Simulation summary

Within CHGNet 0.3.0 (machine-learned potential), In3Sc [Pm-3m] (fixed LaIn3 cell) is found to have a shear modulus (VRH average) of 2.65 GPa, an E_Hill of 7.63 GPa, an elastic constant C11 of 25.89 GPa, an elastic constant C12 of 17.76 GPa, an elastic constant C44 of 1.98 GPa and a VRH Poisson's ratio of 0.438. Within PBE+D3(BJ), ZrHf4S2Se8 [P-3m1] (at p = 6 GPa) is found to have a volume of 21.0 Å^3/atom. Within SevenNet-0 (machine-learned potential), AlInO3 [P6_3/mmc] (remark: without LO-TO splitting) is found to have a maximum zone-center phonon frequency (no LO-TO splitting) of 714 cm⁻¹. SnZnSc2O6 [P-6m2] was studied in MACE-MPA-0 (machine-learned potential) (remark: without LO-TO splitting), where its maximum zone-center phonon frequency (no LO-TO splitting) equals 633 cm⁻¹. Within AM05, Bi2In2Ni3 [C2/m] (under biaxial strain of +3% in the (100) plane) is found to have a DOS near E_F (about ±0.2 eV) of 0.568 states/eV per atom. AlGa2InSb4 [Pmm2] (under biaxial strain of -2.4% in the (001) plane) was studied in DFT-r2SCAN, where its maximum distance from Ga to its first-shell neighbors equals 2.651 angstrom and its strain perpendicular to the (001) plane equals 2.197 %. As measured, unstrained BeO (P63mc) has a static permittivity of 6.7 (at 1 GHz). Within DFT-PBEsol, wurtzite BeO ([0001]–[11-20] shear strain: +1.12%) is found to have a static dielectric constant κ of 7.1. Within DFT-PBE, In2NbTaSe4 [P-6m2] (at p = 4.5 GPa) is found to have a DOS near E_F (about ±0.4 eV) of 0.332 states/eV per atom. In experiments on TaN (phase not stated), the formation enthalpy is -252.3 kJ/mol (298 K). Within DFT-PBEsol, TaN [P63mc] is found to have a formation energy from the elements of -0.94 eV per atom. Within DFT-PBE, GeSi5 [Pmma] (at p = 3 GPa) is found to have a volume of 20.3 Å^3/atom. MoWNb [I4mm] was studied in DFT-PBEsol, where its resistivity–mean free path product in the basal plane equals 8.220 10⁻¹⁶ Ω m² and its out-of-plane (c-axis) ρλ product equals 9.944 10⁻¹⁶ Ω m². Within DFT-PBE, a 2D slab of CdI2 (biaxial strain ε_∥ = +2.25%) (remark: without LO-TO splitting) is found to have a maximum zone-center phonon frequency (no LO-TO splitting) of 130 cm⁻¹. Within DFT-PBE, Ni3Fe2Mn [P4/mmm] is found to have a DOS near E_F (about ±0.2 eV) of 1.045 states/eV per atom, a spin polarization P close to the Fermi level of 12.74 % and a highest spin magnetic moment among all atomic sites of 2.656 Bohr magnetons. Within DFT-PBE, Ba2PbHfO6 [P4/mmm] is found to have a shear modulus (VRH average) of 77.27 GPa and an E_Hill of 193.2 GPa. Measurements on SnO2 (P42/mnm) find a volume of 11.91 Å³/atom (diffraction). SnO2 [P6_222] was studied in DFT-PBEsol, where its volume equals 22.7 Å^3/atom. Within PBE+U, Co2AgLiO4 [P6_3/mmc] is found to have a volume of 10.6 Å^3/atom. Within PBE+D3, PbCd5S6 [Cm] is found to have an electron effective mass of 0.31 m0. GeSi4C5 [Cm] was studied in DFT-r2SCAN, where its DOS near E_F (about ±0.2 eV) equals 0.091 states/eV per atom. Within DFT-PBE, HfWO5 [Pmn21] (at 4 GPa) (remark: doubtful) is found to have a harmonic mean of the directional hole effective masses of 1.587 m0. Within DFT-PBEsol, SnSi7 [R3m] (on the lattice of GeSi7) is found to have a mean NN distance of 2.328 angstrom and an average Sn-site bond length (4 nearest neighbors) of 2.480 angstrom. Within revPBE, Ti2SnPbO6 [P4/mmm] (fixed PbSnZr2O6 cell) (remark: doubtful) is found to have an electron effective mass of 0.78 m0. Within PBE+U, VSeNbO6 [Ima2] is found to have a net magnetization of 0.00 Bohr magnetons per atom. Within DFT (LDA), GeHf2N4 [R3m] is found to have a harmonic mean of the directional hole effective masses of 0.817 m0. cubic Rb2Se was studied in CHGNet 0.3.0 (machine-learned potential), where its aggregate compressional wave velocity V_P equals 2.994 km s⁻¹, its aggregate shear-wave velocity V_S equals 1.530 km s⁻¹ and its Debye temperature from elastic wave velocities equals 144.2 K.